magnesium carbodiimide (MgCN2) (R-3m), ε_biax = -1% in the (0001) plane by PBEsol -> total (electronic + ionic) dielectric constant 8.1
Mg2YSbO6 (R-3) by PBEsol -> total (electronic + ionic) dielectric constant 11.8
Mg3ZnSTe3 (Pmm2) by PBEsol -> total (electronic + ionic) dielectric constant 8.7
wurtz-stannite CZSiS, ε_biax = -1.5% in the (001) plane by r2SCAN -> total (electronic + ionic) dielectric constant 8.7
Zn2SiTe4 (I-42m) by PBEsol -> total (electronic + ionic) dielectric constant 11.9
RbK2H2F (I4/mmm), +0.75% biaxial strain in the (001) plane by r2SCAN -> total (electronic + ionic) dielectric constant 7.2
RbAuH2 (R-3m) by PBEsol -> total (electronic + ionic) dielectric constant 5.4
RbK2TlBr4 (P2/m), ε_biax = +2.4% in the (001) plane by PBEsol -> total (electronic + ionic) dielectric constant 9.0
AlRhF6 (R-3), +1.5% uniaxial strain parallel to [1-100] by PBEsol -> total (electronic + ionic) dielectric constant 5.3
SrMg2S3 (P-3m1) by PBEsol -> total (electronic + ionic) dielectric constant 14.8
Ca3GeF2 (Cmcm), lattice fixed to that of Ca3SnF2 by r2SCAN (remark: doubtful) -> total (electronic + ionic) dielectric constant 31.1
TiSi4C5 (I-4), ε_biax = +2.4% in the (001) plane by PBEsol -> total (electronic + ionic) dielectric constant 14.5
InGaSeS (Pm) by r2SCAN (remark: doubtful) -> total (electronic + ionic) dielectric constant 14.0
CsCuSe (Cmcm) by r2SCAN+D4 -> total (electronic + ionic) dielectric constant 6.8
rutile germanium(IV) oxide by PBEsol -> total (electronic + ionic) dielectric constant 14.1 [lab value: static permittivity = 14.5 (single crystal, in the basal plane, infrared reflectance)]
AlGaSe5 (I-4), at 1.5 gigapascals by r2SCAN -> total (electronic + ionic) dielectric constant 21.7
β-trigermanium tetranitride, at 5 gigapascals by r2SCAN+D3(BJ)-ATM -> total (electronic + ionic) dielectric constant 9.3 [lab value: Ge3N4 (amorphous): static permittivity = 8 (CVD film)]
Cs2NaGaH6 (Fm-3m) by r2SCAN+D3(BJ) -> total (electronic + ionic) dielectric constant 10.0
CaBeF4 (I41/a), +3.6% shear strain between [110] and [001] by r2SCAN -> total (electronic + ionic) dielectric constant 7.0
zinc metavanadate (ZnV2O6) (C2), sheared by +3.6% between the [010] and [001] axes by PBEsol -> total (electronic + ionic) dielectric constant 12.4 [lab value: unstrained ZnV2O6 (C2/m): static permittivity = 14.6 (polycrystal, microwave dielectric measurement)]
Cs2SCl4IBr (I4mm) by r2SCAN -> total (electronic + ionic) dielectric constant 8.6
discandium trisulfide (Sc2S3) (R-3c), +1.6% equibiaxial strain in (11-20), other strain components zero by r2SCAN -> total (electronic + ionic) dielectric constant 22.5
Y2OSeF2 (R-3m) by r2SCAN -> total (electronic + ionic) dielectric constant 14.4
NaH3N3C3O3Cl (R3m), -2.25% equibiaxial strain in (0001), other strain components zero by r2SCAN+D4 -> total (electronic + ionic) dielectric constant 4.1
zinc-blende ZnS (F-43m), sheared by +4.5% between the [110] and [001] axes by r2SCAN -> total (electronic + ionic) dielectric constant 8.6 [lab value: unstrained ZnS (sphalerite, F-43m): static permittivity = 8.3 (mineral)]
rock-salt magnesium selenide (Fm-3m), +3.6% uniaxial strain parallel to [001] by PBEsol -> total (electronic + ionic) dielectric constant 22.2
Mg6Te5S (Pm) by r2SCAN -> total (electronic + ionic) dielectric constant 7.4
calcium selenogallate (CaGa2Se4) (Cccm) by PBEsol -> total (electronic + ionic) dielectric constant 13.1
Li2O (Fm-3m), +2.4% biaxial strain in the (110) plane, other dimensions held by r2SCAN -> total (electronic + ionic) dielectric constant 7.7 [lab value: unstrained Li2O (Fm-3m): static permittivity = 8.8 (polycrystal, 298 K)]
K2MgSnS4 (I-42m), lattice fixed to that of K2MgGeS4 by PBEsol -> total (electronic + ionic) dielectric constant 8.2
KAuC2 (P4/mmm) by r2SCAN -> total (electronic + ionic) dielectric constant 7.5
LiClF4 (I-4) by r2SCAN -> total (electronic + ionic) dielectric constant 5.7